DFT results

LDA predicts that BaSi2 (I4/mmm) has a computed band gap of 0.00 eV. As measured, BaSi2 (Pnma) has a band gap of 1.3 eV.

PBE+D3 gives demicheleite-(Br) (BiSBr) (Pnma) (+1.5% biaxial strain in the (100) plane) a computed band gap of 1.72 eV. As measured, unstrained BiSBr (Pnma) has a band gap of 1.95 eV (experimental value quoted from Springer Materials).

HSE06@PBE predicts that rhombohedral AlGaF$_{6}$ (R$\bar{3}$) has a computed band gap of 8.09 eV.

PBE predicts that tetragonal ZrHfO$_{4}$ (P$\bar{4}$m2) has a computed band gap of 4.22 eV.

PBEsol gives rhombohedral NiCO$_{3}$ (R$\bar{3}$c) (sheared by +4.5% between the [11$\bar{2}$0] and [1$\bar{1}$00] axes) a computed band gap of 1.33 eV.

vdW-DF-cx predicts that rhombohedral BaTiO$_{3}$ (R3m) (-1.2% equibiaxial strain in (0001)) has a computed band gap of 2.10 eV. Experimentally, BaTiO3 (P4mm) has a band gap of 3.3 eV (n-type).

HSEsol gives trigonal HgPbSe$_{2}$ (P3m1) a computed band gap of 0.96 eV.

PBEsol predicts that rhombohedral Sn$_{4}$Ge$_{3}$Si$_{3}$ (R3m) has a computed band gap of 0.00 eV.